Formula	Space group	Functional	Remark	Result	experiment
Ni3VS4	C2/m, monoclinic	DFT (r2SCAN)	-	maximum magnetic moment on an individual atom 2.05 μ_B; saturation magnetic polarisation J_s 0.10 T; absolute value of the spin polarization at E_F 68 %	-
LaMn2Ir4Si2	I4/mmm, tetragonal	DFT (r2SCAN)	-	mass density 12.34 g/cm3; cohesive energy E_c 6.18 eV/atom; electronic DOS g(E_F) 0.252 per eV per atom	-
Ba2MnSbO6	I4/mmm, tetragonal	DFT (r2SCAN)	-	magnetization M 0.40 μB per atom	-
CaGeF6	P42/mcm, tetragonal	DFT (r2SCAN)	-	mean atomic volume 12.1 Å3/atom	-
LiMnRuBr6	P-31c, trigonal	r2SCAN+U+rVV10	-	formation energy from the elements -0.91 eV/atom	-
K6Ni2O7	P-1	DFT (r2SCAN)	-	maximum magnetic moment on an individual atom 1.88 μ_B; saturation magnetic polarisation J_s 0.00 T; energy of the lowest non-ferromagnetic order relative to the ferromagnetic state -178 meV per magnetic atom	-
vacancy-ordered double perovskite cesium hexachlorotitanate	-	HSEsol	-	mean atomic volume 29.9 Å3/atom	volume 29.64 Å³/atom (diffraction)
BaBiTaO6	P-6c2, hexagonal	DFT (r2SCAN)	-	mass density 6.92 g/cm3; energy relative to competing phases 50 meV/atom; cohesive energy E_c 5.60 eV/atom	-
wurtzite beryllium oxide	-	DFT-PBEsol	-	PBEsol (∂P/∂T)_V at room temperature 3.04 MPa/K	-
UMg2Au2	I4/mmm, tetragonal	DFT-PBE	-	magnetization M 0.00 μB per atom	-
SrTh2I6	P-3m1, trigonal	r2SCAN+rVV10	-	mean atomic volume 38.9 Å3/atom	-
ThO(TeO3)	P21/m	r2SCANh	-	magnetization M 0.00 μB per atom	-
cesium lithium chromate	F-43m, cubic	hybrid DFT (HSE06)	-	calculated lowest direct bandgap 4.49 eV	-
K2Li3FeS4	C222	DFT (r2SCAN)	-	formation energy from the elements -1.32 eV/atom	-
KTi2F7	P4/m	r2SCAN+U	-	mean atomic volume 15.7 Å3/atom	-
LaCuMgS3	Cmcm, orthorhombic	r2SCAN+rVV10	-	shear modulus G 39 GPa; Young's modulus of elasticity 102 GPa	-
FeTiReO7	R3	r2SCAN+U	-	maximum magnetic moment on an individual atom 3.80 μ_B; saturation magnetic polarisation J_s 0.00 T; energy of the lowest non-ferromagnetic order relative to the ferromagnetic state -5.9 meV per magnetic atom	-
vanadium(III) chloride	P63/mcm, hexagonal	r2SCAN+U+rVV10	-	formation energy from the elements -1.45 eV/atom	VCl3 (R-3): formation enthalpy -137 kcal/mol (298 K)
Ca3ZnN4	P4/nmm, tetragonal	DFT (r2SCAN)	-	mass density 3.39 g/cm3; energy relative to competing phases 52 meV/atom; cohesive energy E_c 4.09 eV/atom; electronic DOS g(E_F) 0.13 per eV per atom	-
Sr3W2O8F2	P-1, triclinic	DFT (r2SCAN)	-	mass density 5.83 g/cm3; energy relative to competing phases 48 meV/atom; cohesive energy E_c 6.17 eV/atom	-
S2O3F4	P1, triclinic	r2SCAN+D4	-	mass density 2.53 g/cm3; energy relative to competing phases 111 meV/atom	-
Hf2Mn3Al	P63/mmc, hexagonal	DFT (r2SCAN)	-	magnetization M 0.00 μB per atom	-
NaLi2As	Pnma, orthorhombic	r2SCAN+rVV10	-	mean atomic volume 18.9 Å3/atom	-
Ti3P	I-4, tetragonal	DFT (r2SCAN)	-	calculated energy gap 0.00 eV	-
mercury(II) molybdate	I-4, tetragonal	hybrid DFT (HSE06)	-	calculated lowest direct bandgap 3.12 eV	-
Rb2Sn2O3	R-3m	a fit to the RPA's screening (on r2SCAN's bands)	-	range-separation parameter of the model dielectric function 1.19 Å⁻¹	-
Ba3Lu4O9	R3, rhombohedral	DD-r2SCANH with spin-orbit coupling	-	calculated energy gap 6.02 eV	band gap 5.64 eV (powder, diffuse reflectance)
Cs2LiYBi2	Ibam, orthorhombic	r2SCAN+rVV10	-	formation energy from the elements -0.78 eV/atom	-
MgTi10H8	I4/mmm	DFT-PBE	-	formation energy from the elements -0.27 eV/atom	-
Np2Se4S	P42/nmc	DFT (r2SCAN)	the magnetic order is undecided	magnetization M 1.01 μB per atom	-
URu2Sb	P63/mmc	DFT-PBE	-	mass density 11.97 g/cm3; energy relative to competing phases 101 meV/atom; cohesive energy E_c 5.84 eV/atom; electronic DOS g(E_F) 1.43 per eV per atom	-
Li4BiSe2Br3	R-3m, rhombohedral	r2SCAN+D4	-	mean atomic volume 22.1 Å3/atom	-